Calculated properties

According to HSE06, Ti2Ba3O7 (Fmm2) has a theoretical band gap of 3.87 eV.
According to r2SCAN+rVV10, InTlSiF6 (Fmm2) has a theoretical band gap of 2.98 eV.
According to r2SCAN, Ir2Ca (P6_3/mmc) has a theoretical band gap of 0.00 eV. Experimentally, Ir2Ca (C15, Fd-3m) has a band gap of 0 eV (a metal, no gap).
According to HSE06, Sb2B3N3TeI (P321) has a theoretical band gap of 1.23 eV.
At the r2SCAN level, Ba3CS (C2/m) shows a theoretical band gap of 0.00 eV.
According to r2SCAN, CdHoLiP2 (Pnma) (remark: 4f levels left out) has a theoretical band gap of 0.62 eV.
At the r2SCAN level, BeO (I41md) shows a theoretical band gap of 4.78 eV. Measurements on BeO (wurtzite, P63mc) find a band gap of 10.6 eV.
According to r2SCAN, MnTc3O8 (Cm) (no spin) has a theoretical band gap of 0.00 eV.
According to r2SCAN, Li7O3 (P-3m1) has a theoretical band gap of 0.00 eV.
At the r2SCAN level, HfAl4 (P4/nmm) (no spin) shows a theoretical band gap of 0.00 eV.
According to r2SCAN+rVV10, MgTi3Se6 (P-31m) has a theoretical band gap of 0.00 eV.
According to r2SCAN+rVV10, In2F3 (C2/m) has a theoretical band gap of 1.11 eV.
At the vdW-DF3-opt2 level, alpha-gallium germanium telluride shows a theoretical band gap of 0.00 eV.
At the r2SCAN level, RuRhBiO6 (P312) shows a theoretical band gap of 0.00 eV.
At the HSE06 level, AlBiO3 (Pbam) shows a theoretical band gap of 3.07 eV.
At the r2SCAN+rVV10 level, Ni2Y2S5 (Cmcm) shows a theoretical band gap of 1.10 eV.